Computed values

Compound; Symmetry; Case; experimental value; Theory; Result
ZnMgSSe; P3m1; -; -; GGA-PBEsol; "a-axis length 3.972 Å; lattice constant c 6.576 Å; crystallographic density D_x 3.709 g/cm³; average nearest-neighbor distance 2.419 Å; minimum first-shell distance around Se 2.438 Å; longest Se–neighbour distance in the first coordination sphere 2.502 Å"
Mo2Ta; I4/mmm; -; -; GGA-PBE; atomic volume 16.5 Å³ per atom
MgZn3S4; P-43m; -; -; GGA-PBEsol; "crystallographic density D_x 3.615 g/cm³; average nearest-neighbor distance 2.341 Å; a-axis length 5.431 Å; mean bond length at the Zn site for 4-fold coordination 2.331 Å; mean bond length at the Mg site for 4-fold coordination 2.417 Å"
Al2CuAu; P2/m; -; -; PET-OMAD-S (machine-learned potential); formation energy per atom -0.23 eV per atom
ordered LaSb0.5P0.5; P4/mmm; -; -; GGA-PBEsol; "speed of sound (shear waves, polycrystal) 2.509 km/s; θ_D from elastic constants 266.5 K"
PtAu; P4/mmm; -; -; GGA-PBEsol; θ_D from elastic constants 184.8 K
ZrO2; P42/nmc; -; ZrO2 (tetragonal, P42/nmc): smallest direct gap 5.87 eV (film, nanostructure, 5 nm layers in Al2O3 nanolaminate, Al2O3 absorption subtracted, optical transmission and reflection); HSE06@PBE; theoretical smallest valence-to-conduction band gap at the same k-point 6.191 eV
c-BP; -; -1% strain applied along the [111] axis; unstrained BP (F-43m): bulk modulus 173 GPa; GGA-PBEsol; compression modulus 175 GPa
ScAlN2; P3m1; +2.4% biaxial strain in the (0001) plane; -; GGA-PBEsol; "a-axis length 3.407 Å; lattice constant c 4.884 Å; crystallographic density D_x 3.381 g/cm³; average nearest-neighbor distance 1.950 Å; minimum first-shell distance around Al 1.888 Å; longest Al–neighbour distance in the first coordination sphere 2.002 Å"
MgCu2; Fd-3m; -; resistivity 5.24 μΩ cm (298 K, printed as conductivity); GGA-PBEsol; room-temperature resistivity 4.6 μΩ cm
ordered Ti0.5Zr0.5C; I41/amd; -; -; GGA-PBEsol; "elastic modulus C33 517.0 GPa; elastic modulus C44 153.2 GPa; ν_H 0.219; polycrystalline longitudinal elastic wave velocity v_l 8.904 km/s; speed of sound (shear waves, polycrystal) 5.341 km/s; θ_D from elastic constants 782.1 K"
delta-TiH2; -; -; -; r²SCAN; "density of states N(E) averaged over approximately E_F ± 0.2 eV 0.552 states/eV per atom; avg. Fermi velocity v_F 1.981 10⁵ m/s; direction-averaged Drude plasma frequency 2.952 eV; ⟨ρλ⟩ (orientational average) 10.87 10⁻¹⁶ Ω m²"
zinc-blende LiI; -; -; LiI (Fm-3m): band gap 6.0 eV; HSE; theoretical electronic band gap 5.16 eV
rock-salt TiN; Fm-3m; -2.4% uniaxial strain along [110]; unstrained TiN (Fm-3m): volume 9.51 Å³/atom (diffraction); SevenNet-0 (machine-learned potential); atomic volume 9.5 Å³ per atom
YAg2B2C; I4/mmm; -; -; r²SCAN; "density of states N(E) averaged over approximately E_F ± 0.2 eV 0.244 states/eV per atom; G_H 53.02 GPa; Hill-averaged Young's modulus 141.1 GPa; elastic modulus C11 204.3 GPa; elastic modulus C12 127.2 GPa; elastic modulus C13 83.17 GPa"
TiZr2HfN4; I-4m2; -; -; r²SCAN; atomic volume 11.4 Å³ per atom